| crystal | symmetry | system | functional | remark | result | expt. |
|---|---|---|---|---|---|---|
| Hf2ZrNbN4 | Cmmm | neutral N vacancy (next to 4 Hf, 1 Nb and 1 Zr), 32-atom cell, from the pure elements | r²SCAN | doubtful | E_form 3.1 eV | - |
| (110)-oriented C3Hf2Ti surface | I4/mmm, no. 139 | slab thickness = 11.3 Å | vdW-DF-cx | doubtful: it includes the strain energy of another functional's geometry | surface energy per unit area 2.1 J/m^2 | - |
| (101)-oriented anti-ThCr2Si2-type BiCe2O2 surface | - | slab thickness = 3.9 Å | GGA-PBE | - | nearest-neighbor distance averaged over all atoms 2.403 angstrom; slab thickness between the outermost nuclei 2.000 angstrom; closest atom–atom distance 2.210 angstrom | - |
| PbSiC2 | P3m1 | neutral Li interstitial, 36-atom cell, from the pure elements | PBE+D3 | doubtful: it includes the strain energy of another functional's geometry | E_form 1.2 eV | - |
| TaSe2 | - | Sb substituting for Ta in a sheet, 8.33% Sb | revPBE | - | E_vac − EF 5.3 eV | - |
| GaAlN2 | P3m1 | (11-20) surface, 7.9 Å film | r²SCAN | doubtful: it includes the strain energy of another functional's geometry | surface energy per unit area 2.3 J/m^2 | - |
| Cd5Sn | R32, no. 155 | neutral vacant Cd site (Va_Cd) (next to 10 Cd and 2 Sn), 24-atom supercell | GGA-PBEsol | - | average outward movement of the atoms coordinating the defect site -0.093 angstrom; max. displacement of host atoms 0.316 angstrom | - |
| (001)-oriented Co4Cu surface | Immm, no. 71 | slab thickness = 12.2 Å | DFT-LDA | - | electronic density of states near the Fermi level (within about 0.2 eV) 1.054 states/eV per atom; degree of spin polarisation around EF -72.26 %; largest atomic spin magnetic moment 1.789 μB | - |
| NbSn2 | Fddd | (010) surface, 9.8 Å film | GGA-PBEsol | - | surface energy per unit area 1.3 J/m^2 | - |
| SSe2TeW2 | P3m1, no. 156 | Br substitutional on Se (Br_Se) (site 3 of 4), 25% Br doping | HSE | doubtful | total spin moment per cell 0.114 μB; largest atomic spin magnetic moment 0.065 μB | - |
| HfTiO4 | P2/c | (001) surface, 5.0 Å film | HSE | - | E_vac − E_VBM 7.0 eV | - |
| (001)-oriented Fe2Mn surface | Fmmm, no. 69 | slab thickness = 18.1 Å | GGA-PBE | - | nearest-neighbor distance averaged over all atoms 2.423 angstrom; slab thickness between the outermost nuclei 16.00 angstrom; closest atom–atom distance 2.408 angstrom | - |
| GeSi5 | P3m1, no. 156 | - | rSCAN | - | computed widest band gap in the vicinity of the Fermi level 0.577 eV; computed highest occupied to lowest unoccupied eigenvalue gap 0.577 eV | - |
| KBr | Pm-3m | - | GGA-PBE | - | atomic volume 33 Å³/atom | KBr (Fm-3m): volume 35.94 Å³/atom (diffraction) |
| β-N4Si3 | P6_3/m, no. 176 | C substitutional on N (C_N) (site 2 of 2), 1 out of 16 | HSE06@PBE | - | computed widest band gap in the vicinity of the Fermi level 3.187 eV; computed highest occupied to lowest unoccupied eigenvalue gap 1.926 eV; total spin moment per cell 1 μB; largest atomic spin magnetic moment 0.226 μB | undoped N4Si3 (amorphous): band gap 5.0 eV (stoichiometric) |
| CsRbSnBr2Cl4 | I-4m2 | - | DFT-LDA | - | atomic volume 29 Å³/atom | - |